| crystal | symmetry | case | theory | remark | result | observed |
|---|---|---|---|---|---|---|
| Y2PtP | #38 | - | vdW-DF2 | - | volume 23.5 Å³/atom | - |
| CsScC2S6 | #148 | - | hybrid DFT (HSE06) | - | computed band gap 1.97 eV | - |
| ScW5 | Cmmm | - | DFT (r2SCAN) | without LO-TO splitting | top optical phonon 302 cm-1 | - |
| W2ZnO4 | #227 | -0.75% (111) biaxial strain | PET-MAD-S 1.6 (machine-learned potential) | - | volume 11.1 Å³/atom | - |
| BaCaLi2P2 | #164 | - | r2SCAN-L | - | energy of formation -1.11 eV/atom | - |
| hcp Ti | - | - | PBEsol+DMFT | - | largest lasting moment of a d shell in the paramagnet 0.131 μB; largest instantaneous moment of a d shell 1.679 μB; mass enhancement of the quasiparticles 1.212 | - |
| BeTa | #63 | at the lattice parameters of BeZr | DFT (PBEsol) | - | phonon-limited resistivity at 300 K 66.4 μΩ cm | - |
| TaCu2Al3 | P4/mmm | on the lattice of TaCu2Zn3 | vdW-DF2 | - | density of states within about 0.2 eV of the Fermi level 0.435 states/eV per atom | - |
| ZrHfNbN3 | P3m1 | - | r2SCAN+SOC | - | computed band gap 0.00 eV | - |
| Ba3Lu4O9 | R3 | -0.75% uniaxial strain along [1-100] | PET-OMat-S (machine-learned potential) | - | energy relative to the unstrained cell 0.484 meV/atom; uniaxial stress, positive in tension -1.283 GPa | - |
| AlPt2Si2 | #12 | - | DFT (r2SCAN) | - | volume 16.1 Å³/atom | - |
| tiemannite (HgSe) | - | -3% (111) biaxial strain | SCAN | - | volume 28.2 Å³/atom | unstrained HgSe (F-43m): volume = 28.07 Å³/atom (diffraction) |
| BeZnTe2 | #115 | - | PET-OMAD-S (machine-learned potential) | - | volume 25.0 Å³/atom | - |
| hexagonal InN | - | +1.5% shear deformation between [1-100] and [0001] | DFT (r2SCAN) | - | lowest optical phonon at the zone centre (negative if imaginary) 87.00 cm⁻¹ | - |
| La4O4TeS | #65 | +1.6% (100) biaxial strain | DFT (PBEsol) | - | lowest optical phonon at the zone centre (negative if imaginary) 40.88 cm⁻¹; mean electronic relative permittivity 6.362; long-wavelength refractive index (mean over directions) 2.522 | - |
| GaIn4As3P2 | #160 | - | HSEsol | - | mean electron mass 0.06 m_e | - |
| Ca4Cu4SbAs3 | #107 | at 5 GPa | DFT (r2SCAN) | - | lattice constant a 5.863 Å; lattice constant c 13.28 Å; density 5.537 g/cm³; mean distance to the nearest neighbour 2.676 Å; shortest distance from Ca to its first shell of neighbours 2.859 Å; longest distance from Ca to its first shell of neighbours 3.396 Å | - |
| Zn7Se4S2Te | Cm | - | hybrid DFT (HSE06) | - | highest zone-centre vibration of the computed cell 319.1 cm⁻¹; energy of mixing from Zn7Se6Te and Zn7S6Te in the Imm2 structure 3.495 meV/atom | - |
| MgO | #160 | at the lattice parameters of ZnO | hybrid DFT (HSE06) | - | computed band gap 5.25 eV | unstrained MgO (rock-salt, Fm-3m): band gap = 7.8 eV (approximate) |
| TaMo2C | #194 | - | WC | - | density of states within about 0.2 eV of the Fermi level 0.756 states/eV per atom | - |
| Li3AgIn2Cl6 | #5 | - | DFT (PBEsol) | doubtful: the cell and its end members may not have kept one structure | energy of mixing from Li2InCl3 and Ag2InCl3 in the Immm structure 3.721 meV/atom | - |
| SiTeS | #46 | - | r2SCAN+D4 | - | volume 30.8 Å³/atom | - |
| MoSi2-type Cr2Al | - | +2% uniaxial deformation along [100] | SCAN | - | density of states within about 0.2 eV of the Fermi level 0.737 states/eV per atom; mean Fermi velocity 3.171 10⁵ m/s; energy relative to the unstrained cell 4.796 meV/atom; uniaxial stress, positive in tension 5.940 GPa | - |
| TaVSi2As2 | #99 | - | DFT (PBEsol) | - | elastic constant C33 340.5 GPa; elastic constant C44 94.10 GPa; Drude plasma energy (mean over directions) 2.061 eV; Drude plasma energy (in the basal plane) 1.941 eV; Drude plasma energy (along c) 2.283 eV; resistivity times mean free path, ρλ (mean over directions) 42.44 10⁻¹⁶ Ω m² | - |